First-principles data

We ran GGA-PBE on HfZr2SiO8 (space group Amm2) and found that its volumetric mass density is 6.407 g/cm³, its mean nearest-neighbor separation is 1.922 Å, its a-axis lattice constant is 3.665 Å, its cell parameter along the b axis is 6.653 Å, its c-axis lattice parameter is 10.99 Å and its ⟨d_NN⟩ (Si site, 4-fold coordination) is 1.826 Å.

We ran GGA-PBEsol on YAlO3 (space group R-3c) and found that its calculated VBM–CBM gap is 5.0 eV.

When CsKMgSe2 (space group P-4m2) (at 3 GPa) is calculated with GLLB-SC, the average electron effective mass is 0.45 mₑ.

We ran PBE+U on AgVO2 (space group P41212) and found that its formation energy from the elements is -1.5 eV per atom.

When SnSi₄Ge₅ (space group I-4, no. 82) (-0.8% axial strain in the [001] direction) is calculated with HSE06@PBE, the calculated VBM–CBM gap is 1.0 eV.

When the Cs-Gd-Hg-Tl compound Cs₆Gd₄Hg₁₂Tl (space group Immm, no. 71) is calculated with PBE+U, the formation energy from the elements is -0.1 eV per atom.

When fcc Ir (space group Fm-3m) is calculated with GGA-PBE, the density of states N(E) averaged over approximately E_F ± 0.2 eV is 0.950 states/eV per atom, the Fermi-surface average of v_F is 7.654 10⁵ m/s, the Hill shear modulus is 221.6 GPa, the isotropic Young's modulus in the Voigt–Reuss–Hill (VRH) scheme is 548.7 GPa, the elastic modulus C11 is 586.0 GPa and the elastic modulus C12 is 230.6 GPa. As measured, it has a shear modulus of 208.88 GPa (A1 (fcc)), a Young's modulus of 510 GPa (in tension), a C11 of 580 GPa (single crystal, 300 K) and a C12 of 242 GPa (single crystal, 300 K).

When aluminum indium nitride (Al₄InN₅) (space group Immm, no. 71) is calculated with DFT-LDA (remark: doubtful: it includes the strain energy of another functional's geometry), the formation energy from the elements is -1.2 eV per atom.

We ran DFT-LDA on WPBr (space group P-6m2, no. 187) and found that its density of states N(E) averaged over approximately E_F ± 0.2 eV is 0.808 states/eV per atom.

We ran GGA-PBE on the Cu-Al compound CuAl₅ (space group R-3c, no. 167) and found that its volumetric mass density is 3.482 g/cm³, its mean nearest-neighbor separation is 2.803 Å, its a-axis lattice constant is 4.888 Å, its c-axis lattice parameter is 27.44 Å and its ⟨d_NN⟩ (Cu site, 12-fold coordination) is 2.812 Å.

We ran HSE06@PBE on wurtzite CdSe (space group P63mc) and found that its calculated VBM–CBM gap is 1.4 eV. As measured, it has a band gap of 1.74 eV (hexagonal).

When C14 Laves phase TiFe2 (space group P63/mmc) (-4.5% biaxial strain in the (0001) plane, other dimensions held) is calculated with LAK (remark: doubtful), the calculated VBM–CBM gap is 0.0 eV.

We ran PW91 on zinc-blende cadmium sulfide and found that its calculated VBM–CBM gap is 1.0 eV. In the lab, it shows a band gap of 2.4 eV (sphalerite).

When W3HfO8 (space group P2/m) is calculated with GGA-PBE, the B_0 is 247 GPa.

We ran GFN1-xTB (tight binding) on Ge₃C₂ (space group Cm, no. 8) (under biaxial strain of +1.5% in the (001) plane, other dimensions fixed) (remark: doubtful: it relaxed to a cell whose proportions differ from the given one's by over 8%) and found that its density of states N(E) averaged over approximately E_F ± 0.2 eV is 0.163 states/eV per atom, its E_strain is 4.173 meV/atom and its ⟨σ_∥⟩ (tension positive) is 2.819 GPa.

When rock-salt zirconium nitride (space group Fm-3m, no. 225) is calculated with PET-MAD-S 1.6 (machine-learned potential), the Hill shear modulus is 132.2 GPa, the isotropic Young's modulus in the Voigt–Reuss–Hill (VRH) scheme is 327.6 GPa, the elastic modulus C11 is 477.9 GPa, the elastic modulus C12 is 75.14 GPa, the elastic modulus C44 is 99.06 GPa and the VRH Poisson's ratio is 0.239. Experimentally, it has a shear modulus of 157 GPa (cubic rocksalt), a Young's modulus of 510 GPa (fcc), a C11 of 471 GPa (295 K, neutron scattering), a C12 of 88 GPa (rock salt), a C44 of 138 GPa (rock salt) and a Poisson's ratio of 0.26.

When the Hf-Ti compound HfTi₃ (space group Imm2, no. 44) (+1.2% axial strain in the [100] direction) is calculated with vdW-DF2, the cell volume per atom is 20 Å³ per atom.

When Nb₃Ru₂C₂N₃ (space group Amm2, no. 38) is calculated with SevenNet-0 (machine-learned potential), the cell volume per atom is 11 Å³ per atom.

When tantalum vanadium nitride (TaVN₂) (space group P-6, no. 174) (under an applied pressure of 3 GPa) is calculated with r2SCAN meta-GGA, the density of states N(E) averaged over approximately E_F ± 0.4 eV is 0.221 states/eV per atom.

We ran GGA-PBEsol on tantalum niobium selenide (TaNbSe₅) (space group Amm2, no. 38) (under an applied pressure of 1 GPa) and found that its a-axis lattice constant is 4.942 Å, its cell parameter along the b axis is 5.081 Å, its c-axis lattice parameter is 15.13 Å, its volumetric mass density is 5.843 g/cm³, its mean nearest-neighbor separation is 2.482 Å and its shortest Se–neighbor distance in the first coordination shell is 2.448 Å.

When cubic sodium sulfide (-0.8% isotropic strain within the (001) plane) is calculated with GGA-PBE, the E_strain is 0.714 meV/atom and the ⟨σ_∥⟩ (tension positive) is -0.495 GPa.

We ran GFN1-xTB (tight binding) on 2H-WSe2 (space group P63/mmc) (+1% biaxial strain in the (0001) plane, other dimensions held) and found that its average electron effective mass is 0.64 mₑ.

We ran PW91 on tetragonal molybdenum digermanide (applied [100]–[001] shear of +3.6%) and found that its calculated VBM–CBM gap is 0.0 eV. When unstrained MoGe2 (phase not stated) is measured, the band gap is 0 eV (metallic, no gap).

We ran GGA-PBE on L12 yttrium trialuminide (space group Pm-3m, no. 221) and found that its B_0 is 75 GPa.

When nickel (Ni) (space group Fm-3m, no. 225) is calculated with LDA+SOC, the density of states N(E) averaged over approximately E_F ± 0.2 eV is 1.610 states/eV per atom, the Fermi-surface average of v_F is 2.857 10⁵ m/s and the max. atomic spin moment m_s is 0.596 Bohr magnetons. Experimentally, it has an ordered moment of 0.62 μB (for Ni, neutron scattering).

We ran PET-OMAD-S (machine-learned potential) on Na2ScBiSb (space group P4/nmm) and found that its cell volume per atom is 30 Å³ per atom.

When a two-dimensional crystal of hafnium diselenide (HfSe₂) (under an in-plane biaxial strain of +2%) is calculated with GGA-PBEsol, the EA is 5.0 eV.

We ran MACE-MPA-0 (machine-learned potential) on CsCl-type ZnMn (+1.6% isotropic strain within the (001) plane) and found that its highest zone-center phonon frequency of the computed cell is 221.8 cm-1, its E_strain is 0.481 meV/atom and its ⟨σ_∥⟩ (tension positive) is 0.467 GPa.

We ran GGA-PBEsol on a two-dimensional crystal of niobium tungsten sulfide (NbWS₄) (+1% in-plane uniaxial strain perpendicular to the shortest lattice vector) and found that its resulting in-plane strain in the transverse direction is -0.255 %.

When wurtzite aluminum antimonide (space group P6₃mc, no. 186) (-1% isotropic strain within the (11-20) plane) is calculated with GGA-PBEsol, the E_strain is 2.028 meV/atom and the ⟨σ_∥⟩ (tension positive) is -1.083 GPa.

When the Mn-Co compound MnCo₃ (space group Pm-3m, no. 221) is calculated with PET-OMat-S (machine-learned potential), the longitudinal wave velocity of the polycrystalline aggregate is 5.711 km/s, the transverse elastic wave velocity in the polycrystal is 3.935 km/s and the elastic Debye temperature θ_D is 585.4 K.

When Pd₂Ir₂Si₃Ge (space group Pm, no. 6) is calculated with DFT-LDA, the density of states N(E) averaged over approximately E_F ± 0.2 eV is 0.201 states/eV per atom.